First-principles data

MoNbS₄ (P6̄m2); GFN1-xTB (tight binding) (remark: without LO-TO splitting); maximum zone-center phonon frequency (no LO-TO splitting): 397 cm^-1
Na₂Ge₂Cl₃Br₃ (P4̄m2); SevenNet-l3i5 (machine-learned potential); V/N: 30.8 Å³ per atom
layered hexagonal AlN (P63/mmc), at 10 GPa; revPBE; calculated direct band gap: 3.499 eV; vs experiment: AlN (F-43m): smallest direct gap 5.93 eV (film, spectroscopic ellipsometry)
MnAs (manganese monoarsenide) (Pnma); LDA; net magnetic moment μ: 0.76 Bohr magnetons per atom; vs experiment: MnAs (NiAs type, P63/mmc): saturation moment per atom 1.7 μB
MoW₂Nb (P2/m); SevenNet-0 (machine-learned potential); minimum optical phonon frequency ω_min at the Γ point (imaginary modes negative): 75.66 cm^-1
Hf2Mo2CN3 (P-6m2), -1.5% uniaxial strain along [11-20]; PET-MAD-S 1.6 (machine-learned potential); V/N: 11.0 Å³ per atom
SnGe3Se8 (P-4); PET-MAD-S 1.6 (machine-learned potential) (remark: without LO-TO splitting); maximum zone-center phonon frequency (no LO-TO splitting): 298 cm^-1
Ni₂CoFe₃ (C2/m), uniaxial [001] strain of +2%; PBE; D(E) averaged from about 0.2 eV below to about 0.2 eV above EF: 0.904 states/eV per atom; spin polarization near EF: -60.64 %; maximum local spin moment: 2.631 μ_B; total energy per atom referenced to zero strain: 2.818 meV/atom; uniaxial stress (tension positive): 3.688 GPa
MoP (P-6m2), -0.8% uniaxial strain along [0001]; LDA; cell length a: 3.207 Å; c: 3.136 Å; theoretical density: 7.549 g/cm3; average distance from each atom to its closest neighbor: 2.426 Å; shortest bond length from P to its first coordination sphere: 2.426 Å; longest P–X distance (X = first-shell neighbor): 2.426 Å; vs experiment: unstrained MoP (P-6m2): density 7.34 g/cm³; unstrained MoP (hP2, P-6m2): a = 3.23 Å
Zr₃Te₂S (R32), biaxial ε∥ = +1.6%, (0001) plane; BLYP; total energy per atom referenced to zero strain: 4.719 meV/atom; mean in-plane stress (negative in compression): 1.974 GPa
K4NaCl5 (C2/m), +2% biaxial strain in the (001) plane, other dimensions held; PBE; directionally averaged hole effective mass (harmonic mean): 1.986 m₀; total energy per atom referenced to zero strain: 1.440 meV/atom; mean in-plane stress (negative in compression): 0.773 GPa
NbRuTe₄, two-dimensional (2D) nanosheet, in the unit cell of TaNbTe₄; PBEsol; D(E) averaged from about 0.2 eV below to about 0.2 eV above EF: 0.258 states/eV per atom
WV3Si2Ge2 (Pm); SevenNet-0 (machine-learned potential) (remark: doubtful: it relaxed to a cell whose proportions differ from the given one's by over 8%); minimum optical phonon frequency ω_min at the Γ point (imaginary modes negative): 69.01 cm^-1
spinel nickel(II) chromite (Fd3̄m), biaxial ε∥ = +4.5%, (001) plane; rigid-ion Morse (force field); total energy per atom referenced to zero strain: 27.74 meV/atom; mean in-plane stress (negative in compression): 9.042 GPa
Nb₅N₆ (P6₃/mcm); PBE; V/N: 11.1 Å³ per atom; vs experiment: volume 11.02 Å³/atom (diffraction)
Se (elemental selenium) (P3₁21), biaxial ε∥ = -0.75%, (0001) plane; PBE+D3(BJ); calculated direct band gap: 0.408 eV; vs experiment: unstrained Se (P3221): smallest direct gap 1.95 eV (at an unstated temperature)
Ge₃C₂ (Imm2); rev-vdW-DF2; longest C–X distance (X = first-shell neighbor): 1.949 Å
Ge₅SiN₈ (I4̄), biaxial ε∥ = +2.4%, (001) plane; r2SCAN+D3(BJ); me*: 0.26 m₀
Ni₂Th (Fd3̄m); MACE-MPA-0 (machine-learned potential); Voigt–Reuss–Hill shear modulus: 19.81 GPa; VRH Young's modulus: 56.01 GPa; C11: 127.0 GPa; C12: 98.88 GPa; C44: 24.90 GPa; Poisson's ratio νH in the Hill approximation: 0.414
Ga5PAs4 (R3m), +0.5% biaxial strain in the (0001) plane; SevenNet-l3i5 (machine-learned potential); total energy per atom referenced to zero strain: 0.467 meV/atom; mean in-plane stress (negative in compression): 0.645 GPa
Nb (Im-3m); PET-OMAD-S (machine-learned potential); polycrystalline longitudinal sound velocity: 4.486 km/s; polycrystalline transverse sound velocity: 1.589 km/s; θD^el: 206.8 K; vs experiment: longitudinal speed of sound 4.92 km/s (polycrystal, 293 K), transverse speed of sound 2.092 km/s (293 K), Debye temperature 275 K (bcc, 298 K)
PbSb2O6 (R-3m), at 4.5 GPa; B3LYP; calculated band gap: 3.93 eV; vs experiment: PbSb2O6 (P-31m): optical gap 3.54 eV (taking the edge as indirect, at an unstated temperature, by diffuse reflectance, on a powder)
cristobalite-type aluminum orthophosphate (I4̄); PBE; Voigt–Reuss–Hill shear modulus: 22.70 GPa; VRH Young's modulus: 49.53 GPa; C11: 67.41 GPa; C12: -28.46 GPa; C13: 13.38 GPa; vs experiment: AlPO4 (α-quartz type, P3121): shear modulus 33.02 GPa (298 K, Hill average from single-crystal constants, ultrasonic pulse)
CdZn4Te5 (I-4m2), at 6 GPa; PBEsol; V/N: 26.4 Å³ per atom